Q: What does AM05 give for BaAl2NbO6 (I-42m)?
A: The electronic density of states near the Fermi level (within about 0.2 eV) is 0.585 states/eV per atom.

Q: What does DFT (PBEsol) give for MgTiCuGa (Pmmm)?
A: The electronic density of states near the Fermi level (within about 0.2 eV) is 0.586 states/eV per atom, the Fermi-surface average of v_F is 3.828 10⁵ m/s, the G_H is 43.71 GPa, the modulus of elasticity (Hill average) is 114.7 GPa, the Poisson's ratio (Hill) is 0.312 and the speed of sound (longitudinal, polycrystalline) is 5.350 km/s.

Task: estimate the HSEsol result for HfRh4In2Si (P4/mmm) (+2% equibiaxial strain in (001)).
Answer: electronic density of states near the Fermi level (within about 0.2 eV) 0.415 states/eV per atom and average in-plane stress (tensile positive) 5.110 GPa

Task: estimate the DFT (PBEsol) result for Ag5Al4 (P-1) (-0.75% uniaxial strain along [001]).
Answer: electronic density of states near the Fermi level (within about 0.2 eV) 0.202 states/eV per atom, E(ε) − E(0) 0.400 meV per atom and uniaxial stress (+ tensile, − compressive) -1.081 GPa

Q: What does DFT (r2SCAN) give for La2MnAlO6 (P4/mmm)?
A: The electronic density of states near the Fermi level (within about 0.2 eV) is 0.158 states/eV per atom, the spin polarization P close to the Fermi level is 100 % and the maximum local spin moment is 3.442 μ_B.

In the lab, NiFe (alloy, Fm-3m) shows an ordered moment of 2.6 μB (for Fe, neutron diffuse scattering).
Q: What does vdW-DF2 give for L10 NiFe (P4/mmm)?
A: The electronic density of states near the Fermi level (within about 0.2 eV) is 0.694 states/eV per atom, the Fermi-surface average of v_F is 4.539 10⁵ m/s, the spin polarization P close to the Fermi level is -57.83 % and the maximum local spin moment is 2.795 μ_B.

Q: What does r2SCAN+rVV10 give for Nb6NiAg (Pm-3)?
A: The electronic density of states near the Fermi level (within about 0.2 eV) is 1.216 states/eV per atom.

Task: estimate the LAK result for AlGa (R-3m) (-1.5% biaxial strain in the (0001) plane, other dimensions held).
Answer: electronic density of states near the Fermi level (within about 0.2 eV) 0.358 states/eV per atom and Fermi-surface average of v_F 15.14 10⁵ m/s

Task: estimate the DFT (r2SCAN) result for CuInGe2O6 (R3).
Answer: electronic density of states near the Fermi level (within about 0.2 eV) 0.438 states/eV per atom

Task: estimate the SCAN+rVV10 result for scandium monotelluride (P63/mmc).
Answer: electronic density of states near the Fermi level (within about 0.2 eV) 0.572 states/eV per atom

Q: What does DFT (PBEsol) give for TiCo2Al5 (P2/m)?
A: The electronic density of states near the Fermi level (within about 0.2 eV) is 0.618 states/eV per atom, the G_H is 60.29 GPa, the modulus of elasticity (Hill average) is 157.3 GPa, the Poisson's ratio (Hill) is 0.305, the speed of sound (longitudinal, polycrystalline) is 6.854 km/s and the polycrystalline shear wave velocity is 3.631 km/s.

Q: What does SCAN give for Hf5TeS3 (Cm)?
A: The electronic density of states near the Fermi level (within about 0.2 eV) is 0.473 states/eV per atom.

Task: estimate the HISS result for VCrCo6 (P-6m2).
Answer: electronic density of states near the Fermi level (within about 0.2 eV) 0.384 states/eV per atom

Q: What does rVV10 give for HgSnSeTe (P3m1)?
A: The electronic density of states near the Fermi level (within about 0.2 eV) is 0.253 states/eV per atom.

Q: What does DFT (LDA) give for Ca2Ni2O5 (P4/mmm) (+2.4% equibiaxial strain in (110))?
A: The electronic density of states near the Fermi level (within about 0.2 eV) is 0.716 states/eV per atom.

Task: estimate the PBEsol+SOC result for LaZnSi (P-6m2).
Answer: electronic density of states near the Fermi level (within about 0.2 eV) 0.866 states/eV per atom